{"compound": "C40 WSi2", "method": "PET-OMat-S (machine-learned potential)", "average volume per atom [A^3/atom]": 14, "experiment": "WSi2 (I4/mmm): volume 13.48 Å³/atom (diffraction)"}
{"compound": "In2CTe", "space_group": "R3m", "system": "-2% isotropic strain within the (0001) plane", "method": "MACE-MPA-0 (machine-learned potential)", "frequency of the lowest Γ-point optical mode (negative values denote imaginary frequencies) [cm^-1]": 46.45}
{"compound": "MoSSe", "space_group": "P-6m2", "system": "ε_[11-20] = -1%, uniaxial", "method": "optB88-vdW", "hole effective mass m_h* harmonically averaged over directions [m_e]": 0.813}
{"compound": "KSnAs", "space_group": "P63mc", "method": "GGA-PBEsol", "arithmetic mean of the Voigt and Reuss shear moduli [GPa]": 16.97, "polycrystalline Young's modulus (Hill) [GPa]": 42.26, "stiffness matrix element C11 [GPa]": 57.21, "stiffness matrix element C12 [GPa]": 18.84, "stiffness matrix element C13 [GPa]": 15.30}
{"compound": "hcp Cu", "system": "under an applied pressure of 9 GPa", "method": "PET-OMAD-S (machine-learned potential)", "average volume per atom [A^3/atom]": 11, "experiment": "Cu (Fm-3m) at ambient pressure: volume 11.81 Å³/atom (diffraction)"}
{"compound": "Li2FeNiO4", "space_group": "I-4m2", "system": "+1.6% biaxial (110) strain at constant perpendicular cell length", "method": "vdW-DF-cx", "net magnetic moment μ [μ_B/atom]": 0.4}
{"compound": "baddeleyite TiO2", "system": "under an applied pressure of 12 GPa", "method": "GGA-PBEsol", "longest Ti–neighbour distance in the first coordination sphere [Å]": 2.074, "dilatation ΔV/V [%]": -5.672}
{"compound": "SrAg4AsSb", "space_group": "R3m", "system": "ε_[0001] = -1.6%, uniaxial", "method": "PBE+D4", "average volume per atom [A^3/atom]": 22}
{"compound": "La2TiFeO6", "space_group": "R-3", "system": "+2% isotropic strain within the (0001) plane", "method": "MS2", "maximum local spin moment [μ_B]": 3.569}
{"compound": "TaW2ReS8", "space_group": "P2/m", "method": "r²SCAN+D3(BJ)", "a [Å]": 5.601, "b lattice parameter [Å]": 3.237, "c-axis length [Å]": 12.18, "ρ [g/cm3]": 7.542, "nearest-neighbor distance averaged over all atoms [Å]": 2.417, "∠(a, c) of the conventional cell [°]": 98.63}
{"compound": "InAl5As6", "space_group": "Pmm2", "system": "on the lattice of GaAl5As6", "method": "vdW-DF-C09", "computed electronic band gap [eV]": 1.2}
{"compound": "Re3B", "space_group": "Cmcm", "system": "[010] axis strained by +3%, remaining dimensions unchanged", "method": "GGA-PBE", "DOS within ~0.2 eV of E_F [states/eV per atom]": 0.565, "total energy per atom referenced to zero strain [meV/atom]": 18.79, "uniaxial stress (tension positive) [GPa]": 15.50}